Simulation summary

According to HISS, GaInMgSe4 [R3m, No. 160] has a mean electron effective mass of 0.16 m_e. According to DFT (PBEsol), Ti2NbAl [P4/mmm] has an elastic Debye temperature of 415.7 K. According to HSE06 hybrid DFT, W4Mo3 [R-3m] has a bulk modulus of 313 GPa. According to rSCAN, double perovskite Ba2LuO6Ru (P-1 starting geometry) (remark: not the ground state) has a largest spin moment on one atom of 2.025 μB. In experiments on Ba2LuO6Ru (Fm-3m), the ordered moment is 2.43 μB (powder, for Ru, 5 K, elastic neutron scattering). According to PET-MAD-S 1.6 (machine-learned potential), C2SiTaTi3 [Cmcm, No. 63] has a formation energy of -0.9 eV/atom. At the PBE0 level, Al2LaO6Sc [P-3m1, No. 164] (+1.5% uniaxial strain parallel to [11-20]) shows a computed smallest direct gap of 6.100 eV and a median energy of the optical transitions of 11.85 eV. At the DFT (PBEsol) level, Ti2Mo2Ru [I4/mmm] (+2.4% uniaxial strain along [100]) shows a density of states within about 0.2 eV of the Fermi level of 0.494 states/eV per atom, an energy relative to the unstrained cell of 8.926 meV/atom and a uniaxial stress, positive in tension of 8.349 GPa. At the r2SCAN meta-GGA level, LaInS2 [R-3m] shows a volume of 29 Å³/atom. According to rev-vdW-DF2, AsITe [P3m1, No. 156] has a computed band gap of 0.9 eV. According to DFT (PBEsol), Cd5PbS5Te [P3m1] (remark: without LO-TO splitting) has a highest zone-center phonon frequency of 295 cm-1. According to r2SCAN meta-GGA, As2CuLaNaNi [P-6m2, No. 187] (ε_biax = -1.6% in the (0001) plane) has a volume of 20 Å³/atom. According to HSE06 hybrid DFT, Cd2In3MgSc6 [C2/m, No. 12] has a volume of 22 Å³/atom. At the MACE-MPA-0 (machine-learned potential) level, Cr7Ga [I4/mmm, No. 139] shows a volume of 12 Å³/atom. At the HSE06 hybrid DFT level, AlAsIn2P2 [P3m1, No. 156] (ε_biax = -1.6% in the (0001) plane) shows a computed band gap of 1.4 eV. According to HSE06+D3(BJ), C7H5Br2NO2 [P-1, No. 2] (-1% uniaxial strain parallel to [001]) has a computed smallest direct gap of 3.757 eV and a hole mass (harmonic mean over directions) of 2.518 m_e. According to HSE06 hybrid DFT, copper gallium sulfide [F-43m, No. 216] has a computed band gap of 0.0 eV. In experiments on CuGaS2 (chalcopyrite, I-42d), the band gap is 2.5 eV (298 K, direct). According to r2SCAN meta-GGA, CuAu-I-type MnPt (biaxially strained by +3% in the (100) plane, cell otherwise fixed) has a computed band gap of 0.0 eV. In experiments on unstrained MnPt (P4/mmm), the band gap is 0 eV (metallic, no gap). According to SCAN0, Hf3PtS6Se2 [P3m1, No. 156] has a computed smallest direct gap of 2.881 eV. According to OFR2, Co3Ge3NiSiTi2 [P1, No. 1] has a density of states within about 0.2 eV of the Fermi level of 0.750 states/eV per atom. According to PET-OMat-S (machine-learned potential), IrScSi2Ti [C2/m, No. 12] has a lowest optical phonon at the zone centre (negative if imaginary) of 102.6 cm⁻¹. According to N12, Ti5Si [Cmmm] (at 5 GPa) (remark: doubtful: it relaxed to a cell whose proportions differ from the given one's by over 8%) has a volume of 15 Å³/atom. At the DFT (PBEsol) level, CdCu2S3SeTi [P1, No. 1] shows a mean electron effective mass of 0.72 m_e. According to DFT (PBEsol), AgSbTe [Pnma, No. 62] (remark: without LO-TO splitting) has a highest zone-center phonon frequency of 179 cm-1. At the PET-OMAD-S (machine-learned potential) level, Mo6Nb [Fmmm, No. 69] shows a lowest optical phonon at the zone centre (negative if imaginary) of 60.02 cm⁻¹.